{"compound": "AlSb2Te2BrCl4", "space_group": "C2/c, No. 15", "method": "hybrid DFT (HSE06)", "computed minimum direct band gap [eV]": 1.16, "computed band gap in the presence of spin-orbit coupling [eV]": 0.95, "computed direct gap Eg,dir with spin-orbit coupling included [eV]": 0.95}
{"compound": "orthorhombic SiP", "space_group": "Cmc21, No. 36", "method": "hybrid DFT (HSE06)", "computed minimum direct band gap [eV]": 1.98, "computed band gap in the presence of spin-orbit coupling [eV]": 1.87, "observed": "band gap = 1.71 eV"}
{"compound": "Ag2Cr2VS6", "space_group": "C2/m, No. 12", "method": "DFT (r2SCAN)", "computed minimum direct band gap [eV]": 0.63}
{"compound": "BaPa2N4", "space_group": "Fd-3m, No. 227", "method": "hybrid DFT (HSE06)", "computed minimum direct band gap [eV]": 3.42, "computed band gap in the presence of spin-orbit coupling [eV]": 3.11, "computed direct gap Eg,dir with spin-orbit coupling included [eV]": 3.11}
{"compound": "Ra2YOsO6", "space_group": "Fm-3m, No. 225", "method": "hybrid DFT (HSE06)", "computed minimum direct band gap [eV]": 2.14}
{"compound": "C20H14CuN10O14S4", "space_group": "P-1, No. 2", "method": "hybrid DFT (HSE06)", "computed minimum direct band gap [eV]": 2.68}
{"compound": "NaGaThCl6", "space_group": "P42nm", "method": "hybrid DFT (HSE06)", "computed minimum direct band gap [eV]": 4.65, "computed band gap in the presence of spin-orbit coupling [eV]": 4.62, "computed direct gap Eg,dir with spin-orbit coupling included [eV]": 4.62}
{"compound": "K2NaAlH6", "space_group": "Fm-3m, No. 225", "method": "hybrid DFT (HSE06)", "computed minimum direct band gap [eV]": 3.94, "computed band gap in the presence of spin-orbit coupling [eV]": 3.49}
{"compound": "NaZnSc(SO4)3", "space_group": "R3c, No. 161", "method": "hybrid DFT (HSE06)", "computed minimum direct band gap [eV]": 6.46, "computed band gap in the presence of spin-orbit coupling [eV]": 6.46}
{"compound": "KNaPtF6", "space_group": "P312, No. 149", "method": "DFT (r2SCAN)", "computed minimum direct band gap [eV]": 3.37, "computed band gap in the presence of spin-orbit coupling [eV]": 3.10}
{"compound": "C13H12F3NO2", "space_group": "P21, No. 4", "method": "hybrid DFT (HSE06)", "computed minimum direct band gap [eV]": 4.47, "computed band gap in the presence of spin-orbit coupling [eV]": 4.40}
{"compound": "SnS", "space_group": "I4/m", "method": "hybrid DFT (HSE06)", "computed minimum direct band gap [eV]": 1.92, "computed band gap in the presence of spin-orbit coupling [eV]": 1.31, "computed direct gap Eg,dir with spin-orbit coupling included [eV]": 1.78, "observed": "SnS (orthorhombic alpha, Pnma): smallest direct gap = 1.5 eV; SnS (phase not stated): band gap = 1.11 eV (77 K, optical absorption)"}
{"compound": "RhBO3", "space_group": "R-3c, No. 167", "method": "hybrid DFT (HSE06)", "computed minimum direct band gap [eV]": 3.23, "computed band gap in the presence of spin-orbit coupling [eV]": 3.14}
{"compound": "Ag2S", "space_group": "P212121, No. 19", "method": "hybrid DFT (HSE06)", "computed minimum direct band gap [eV]": 0.08, "computed band gap in the presence of spin-orbit coupling [eV]": 0.07, "computed direct gap Eg,dir with spin-orbit coupling included [eV]": 0.07, "observed": "Ag2S (P21/c): band gap = 1.06 eV; Ag2S (α): band gap = 0.9 eV (bulk, approximate)"}
{"compound": "C16H18N2O", "space_group": "P-1, No. 2", "method": "hybrid DFT (HSE06)", "computed minimum direct band gap [eV]": 3.75, "computed band gap in the presence of spin-orbit coupling [eV]": 3.75}
{"compound": "C8H12N6O7", "space_group": "P21, No. 4", "method": "hybrid DFT (HSE06)", "computed minimum direct band gap [eV]": 3.43, "computed band gap in the presence of spin-orbit coupling [eV]": 3.43}